Computed values

formula; symmetry; system; expt.; method; remark; result
SrSnS2; Cm; Sr-site Ba (BaSr), 25% Ba; -; r²SCAN; -; "lattice constant a 6.060 Å; lattice constant b 5.993 Å; lattice constant c 6.062 Å; mean distance from the doped site to its 6 nearest neighbours 3.123 Å; change in volume per atom 1.935 %"
HfVS2Se2; C2/m; -; -; HSE06+D3(BJ); doubtful: the cells may be in different spin or electronic states, so their differences needn't come from the stated change; "density of states within about 0.2 eV of the Fermi level 0.220 states/eV per atom; spin polarisation near the Fermi level 57.59 %; largest spin moment on one atom 1.620 μB"
Al2S3 (dialuminum trisulfide); C2/m; (100) surface, 22.3 Å film; -; HSE12; doubtful: it includes the strain energy of another functional's geometry; surface energy 0.19 J/m²
KCaBrI2; P21/m; (010) surface, 6.9 Å film; -; PBEsol; -; electron affinity 2.52 eV
RbGdTe4; P4/nbm; (100) surface, 6.8 Å film; -; PBEsol; -; "mean distance to the nearest neighbour 2.986 Å; distance between the film's outermost nuclei 5.560 Å; shortest distance between two atoms 2.789 Å"
Sc4C3; I-43d; Sc-site As (AsSc), 1 in 16; -; r²SCAN; -; substitution energy 2.74 eV
Ti2NbRh3; P4/mmm; -; -; PBEsol; -; "elastic constant C33 284.9 GPa; elastic constant C44 78.68 GPa; Poisson's ratio (Hill average) 0.370; longitudinal speed of sound in a polycrystal 5.708 km/s; transverse speed of sound in a polycrystal 2.594 km/s; elastic Debye temperature 355.2 K"
FeIr2Pt; -; (100) surface slab, about 8 Å thick, with Co for the outermost Fe; -; LDA; -; "density of states within about 0.2 eV of the Fermi level 1.468 states/eV per atom; spin polarisation near the Fermi level -21.79 %; largest spin moment on one atom 2.748 μB"
Ba2CdH6; I4/mmm; neutral vacancy on the H sublattice (VH) (12-fold site), 45-atom cell; -; DD-RSH-CAM; -; "calculated widest gap near the Fermi level 1.740 eV; calculated gap between filled and empty levels 0.895 eV; net spin moment of the cell 1 μB; largest spin moment on one atom 0.036 μB"
RuZn2Si; P63/mmc; (10-10) surface, 6.9 Å film; -; HSE06; doubtful; work function 4.08 eV
Pb5SSe4; I4/m; (100) surface, 9.6 Å film; -; HSE06; -; calculated smallest direct gap 1.536 eV
Sr2Ga2Ge; C2/m; (001) surface, 10.5 Å film; -; r²SCAN; -; "mean distance to the nearest neighbour 2.837 Å; distance between the film's outermost nuclei 8.638 Å; shortest distance between two atoms 2.483 Å"
SrNiSi2; R3m; (11-20) surface, 5.8 Å film; -; PET-OMat-S (machine-learned potential); -; surface energy 0.82 J/m²
hexagonal zirconium(II) oxide; P-62m; Zr-site Ir (IrZr) (6-fold site), 1 in 27; -; r²SCAN; -; "lattice constant a 5.305 Å; lattice constant c 3.197 Å; mean distance from the doped site to its 6 nearest neighbours 2.517 Å; change in volume per atom 0.903 %"
CdHgOSe; Pca21; (100) surface, 6.7 Å film; -; HSE12s+SOC; doubtful: this k-mesh is coarse for a metal; ionization potential 5.96 eV
MgSc3Fe8; R3m; neutral Mg antisite on the Sc site (MgSc) (next to 12 Fe, 1 Mg and 3 Sc), 36-atom cell; -; PBEsol; -; "density of states within about 0.4 eV of the Fermi level 0.913 states/eV per atom; spin polarisation near the Fermi level -3.63 %; net spin moment of the cell 31.36 μB; largest spin moment on one atom 1.625 μB"
Pb2ZrSnO6; R3; -; -; MACE-MPA-0 (machine-learned potential); -; bulk modulus 103 GPa
PbS (lead monosulfide); P21/m; -; PbS (phase not stated): band gap = 0.41 eV (bulk value); LDA; -; calculated band gap 0.38 eV
Li3NbO4; I-43m; K substituting for Li, 1 in 12; -; r²SCAN+D3(BJ); -; "calculated widest gap near the Fermi level 4.565 eV; calculated gap between filled and empty levels 4.565 eV"
TiMo3Si2C6; P3m1; -; -; HSE06; -; density of states within about 0.4 eV of the Fermi level 0.303 states/eV per atom
MgC2 (magnesium dicarbide); C2/m; -; -; BEEF-vdW; -; hole mass (harmonic mean over directions) 1.551 m_e
alpha-AlF3; R-3c; Cl substituting for F, 1 in 24; undoped AlF3 (R-3c): band gap = 11.0 eV (approximate value); GW (G₀W₀@r²SCAN); -; "calculated widest gap near the Fermi level 10.45 eV; calculated gap between filled and empty levels 10.45 eV"
CaCuF6; R-3; neutral vacancy on the Ca sublattice (VCa), 32-atom cell; -; HISS; -; "net spin moment of the cell 2 μB; largest spin moment on one atom 1.386 μB"
Nb6Mn5Ru; Immm; -; -; HISS; -; density of states within about 0.4 eV of the Fermi level 0.260 states/eV per atom
KLaHfZrO6; Cm; -; -; r²SCAN-L; -; volume 18.8 Å³ per atom
alpha-GeSe; Pnma; Nb substituting for Ge, 6.25% Nb; undoped GeSe (Pnma): band gap = 1.08 eV (powder, optical reflectance); HSE06; -; "calculated widest gap near the Fermi level 0.784 eV; calculated gap between filled and empty levels 0.784 eV; net spin moment of the cell 3 μB; largest spin moment on one atom 1.907 μB"
Mn2Zn5; C2/c; -; -; PBEsol; not the ground state; net moment 0.79 μB per atom
Ru2Co2CuAl5; P4/mmm; (101) surface, 11.6 Å film; -; HISS; doubtful: it includes the strain energy of another functional's geometry; surface energy 1.96 J/m²
Mg2Zn3Al2; C2/m; -; -; PBEsol; without LO-TO splitting; top optical phonon 279 cm⁻¹
MgRhSb; F-43m; -; -; r²SCAN-L; doubtful: it includes the strain energy of another functional's geometry; energy of formation -0.51 eV per atom
MnCo4Ge6; I-42m; (001) surface, 8.5 Å film; -; HISS; -; calculated band gap 0.00 eV
ordered In0.4Al0.6P; I-4m2; P-site S (SP) (next to 4 In), 1 in 25; -; PBEsol; -; substitution energy 0.15 eV